DFT results

compound, space group, case, functional, remark, highest phonon wavenumber at q = 0 (without LO–TO splitting) [cm⁻¹], experimental value
monoclinic CaN₂Cl₂, C2/m, +2.4% biaxial strain in the (001) plane, vdW-DF3-opt2, without LO-TO splitting, 2359, -
CsLiSO4, F-43m, on the lattice of CsLiSeO4, PBEsol, without LO-TO splitting, 1056, -
orthorhombic WCo, Pmma, -0.75% biaxial strain in the (001) plane, PBEsol, without LO-TO splitting, 273, -
alpha-quartz GeO₂, P3₁21, -0.8% uniaxial strain along [1-100], PBEsol, without LO-TO splitting, 902, unstrained GeO2 (P3121): highest zone-centre phonon = 960 cm⁻¹ (Raman)